HISS gives MoPd3 (#59) a calculated band-gap energy of 0.00 eV. HSE12 predicts that Nb2Ru6B (#225) has a calculated band-gap energy of 0.00 eV. HSE06 predicts that Ca4MgSe5 (#166) has a calculated band-gap energy of 3.03 eV. PBEsol predicts that ordered CdS0.2Te0.8 (#82) (+3.38% shear strain between [001] and [110]) has a calculated band-gap energy of 0.59 eV. In the lab, MgSe (zinc blende, F-43m) shows a band gap of 4.05 eV (300 K). HSE12 gives B1 magnesium selenide a calculated band-gap energy of 2.93 eV. HSE06 gives MgMoN2 (#194) (+2.25% shear strain between [0001] and [11-20]) a calculated band-gap energy of 1.25 eV. r2SCAN+rVV10 predicts that Hf2CuIr (#225) has a calculated band-gap energy of 0.00 eV. HSE06 gives Ba2LaTaO6 (C2/m) (-3% biaxial strain in the (001) plane, other dimensions held) a calculated band-gap energy of 5.12 eV. HSEsol gives LiNO2 (#38) a calculated band-gap energy of 2.76 eV. HSE06 gives SrB2C2 (#140) a calculated band-gap energy of 0.86 eV. SG4 gives HfPt3S8 (#164) a calculated band-gap energy of 0.30 eV. HSE06 gives RaSrSeTe (R3m) a calculated band-gap energy of 2.59 eV. PBEsol+DMFT gives Zr2RhZn (#225) a calculated band-gap energy of 0.00 eV. DSH gives Sr6S5Se (#12) a calculated band-gap energy of 4.22 eV. HISS predicts that LaCuGa (#44) has a calculated band-gap energy of 0.00 eV. r²SCAN predicts that LaHfCu2 (#123) has a calculated band-gap energy of 0.00 eV. HSEsol gives PtNi2Si4 (#166) (at 3 GPa) a calculated band-gap energy of 0.00 eV. HSE06 predicts that MgSn2S2Se (#71) (on the lattice of MgPb2S2Se) has a calculated band-gap energy of 0.58 eV. LDA predicts that Sr2Ir3Cu (#166) has a calculated band-gap energy of 0.00 eV. HSE06 gives InGa3As2N2 (#6) a calculated band-gap energy of 0.00 eV. GW (G0W0 from r2SCAN) gives In2GaF5 (#107) (+1% uniaxial strain along [110]) a calculated band-gap energy of 4.84 eV. HSE06 predicts that La2NiSn3 (Pmm2) (on the lattice of La2NiGe3) has a calculated band-gap energy of 0.00 eV. PBEsol predicts that LaLuAg2Cu2Zn6 (#44) (+0.8% biaxial strain in the (010) plane) has a calculated band-gap energy of 0.00 eV. HSE06 gives CaMg3P2N6 (#1) a calculated band-gap energy of 4.78 eV. LDA predicts that ordered Mg0.5Zn0.5Se (#160) (at 3 GPa) has a calculated band-gap energy of 1.61 eV. evGW@r2SCAN predicts that lanthanum yttriate (#164) (at 2.5 GPa) has a calculated band-gap energy of 6.20 eV. In experiments on unstrained ZnSe (zincblende, F-43m), the band gap is 2.7 eV (298 K). GLLB-SC predicts that cubic zinc(II) selenide (+1.12% shear strain between [110] and [001]) has a calculated band-gap energy of 2.24 eV. r²SCAN predicts that RuPtNiAl3 (#99) has a calculated band-gap energy of 0.00 eV. Experimentally, Cs2ZrCl6 (Fm-3m) has an optical gap of 4.77 eV (nanostructure, UV-visible absorption onset). r2SCAN+D3(BJ)+SOC predicts that Cs2ZrCl6 (P-3m1) has a calculated band-gap energy of 4.04 eV. In experiments on CuAlS2 (chalcopyrite, I-42d), the band gap is 3.46 eV. HSE12 predicts that copper aluminum sulfide (#156) has a calculated band-gap energy of 2.74 eV. HSE06 gives Au6As2O6SeS (#146) a calculated band-gap energy of 1.98 eV. Measurements on Se (grey selenium) find a band gap of 1.8 eV (300 K). rVV10 predicts that elemental selenium (#154) has a calculated band-gap energy of 0.86 eV.